Simulation summary

## Ag₂Mg₂Sr₃Sb₄ (P-3m1)
TASK results
directionally averaged hole effective mass (harmonic mean): 0.139 m0

## N (Immm), at 4.5 GPa
HSE06+D3 results
lattice parameter a: 3.229 Å
b-axis lattice constant: 4.214 Å
unit-cell edge length c: 4.295 Å
calculated density: 1.592 g/cc
average distance from each atom to its closest neighbor: 1.101 Å
shortest N–neighbor distance in the first coordination shell: 1.101 Å
expt.: N2 (cubic, Pa-3) at ambient pressure: density 1.03 g/cm³

## Sn₃SiO₈ (I-42m)
PBEsol results
lowest zone-center optical phonon frequency (negative if imaginary): -63.82 cm^-1
average high-frequency dielectric constant: 5.095
directionally averaged long-wavelength refractive index: 2.257

## NiCo (P-3m1)
r²SCAN results
V/N: 11 Å^3/atom

## CO₂-I
rev-vdW-DF2 results
remark: doubtful
directionally averaged hole effective mass (harmonic mean): 4.569 m0

## Ti2VAu (P4/mmm)
LDA results
mean density of states in a window of roughly ±0.2 eV centred on EF: 1.104 states/eV per atom
Fermi-surface average of vF: 2.970 10⁵ m/s

## ZrTiMo2S8 (P-6m2)
rev-vdW-DF2 results
V/N: 19 Å^3/atom

## Cd₂SrAs₂ (P-3m1), +1.6% uniaxial strain along [0001]
LDA results
strain energy: 1.558 meV/atom
σ (uniaxial, tension positive): 1.276 GPa

## Al₄Co₂Sc₃ (P-6), no spin
r²SCAN results
V/N: 16 Å^3/atom

## GaAlY₂ScN₅ (Cm)
PBEsol results
transverse sound velocity vt of the polycrystalline aggregate: 3.048 km/s
elastic-constant Debye temperature TD: 426.1 K

## VSi (P2₁3)
PBEsol results
mean density of states in a window of roughly ±0.2 eV centred on EF: 0.496 states/eV per atom

## Mg4SSe2Te (C2)
HLE17 results
computed band-gap energy: 3.3 eV

## SiSe2 (P-3m1), -2% uniaxial strain along [11-20]
r²SCAN+D3(BJ) results
V/N: 21 Å^3/atom
expt.: unstrained SiSe2 (Ibam): volume 28.28 Å³/atom (diffraction)

## Li2CN2 (I4/mmm), +0.5% biaxial strain in the (001) plane
optB88-vdW results
directionally averaged hole effective mass (harmonic mean): 1.145 m0
strain energy: 0.122 meV/atom
average in-plane stress (tensile positive): 0.328 GPa

## IrAuY₂ (Fm-3m)
PET-MAD-S 1.6 (machine-learned potential) results
G_VRH: 35.01 GPa
Hill-averaged Young's modulus: 93.47 GPa
elastic modulus C11: 145.4 GPa
elastic modulus C12: 68.84 GPa
elastic modulus C44: 33.00 GPa
ν_VRH: 0.335

## VPt3 (Pm-3m), +3% biaxial strain in the (001) plane, other dimensions held
r²SCAN-L results
computed band-gap energy: 0.0 eV

## PbZr₄C₂Se (P-6m2)
HSE06 results
mean density of states in a window of roughly ±0.2 eV centred on EF: 0.316 states/eV per atom

## Ag₅Ta (C2/m)
PET-OMat-S (machine-learned potential) results
formation energy from the elements: 0.2 eV per atom

## cubic ZrCuF6 (Fm-3m)
PBEsol+DMFT results
computed band-gap energy: 6.6 eV

## Ca₄As₂HBr (R3m), R3m order with 30% unlike pairs
PET-OMat-S (machine-learned potential) results
remark: doubtful: the cell's symmetry or starting geometry may have kept it from a lower structure
energy relative to the R-3m ordering with 40% unlike pairs: 100.6 meV/atom

## Co₇Cr₃ (C2/m), on the lattice of Cr3Ir7
r²SCAN results
average distance from each atom to its closest neighbor: 2.643 Å
Co-site bond length averaged over the 12 nearest neighbours: 2.689 Å

## V₂TiHfN₄ (Pmm2)
PBEsol results
computed band-gap energy: 0.0 eV

## LaCN₂Cl (P2₁/m)
LDA results
computed band-gap energy: 3.3 eV

## Cl (C2/m)
r²SCAN+D3(BJ) results
average distance from each atom to its closest neighbor: 1.998 Å
lattice parameter a: 6.566 Å
b-axis lattice constant: 3.866 Å
unit-cell edge length c: 4.928 Å
mean first-shell distance at the Cl site: 1.998 Å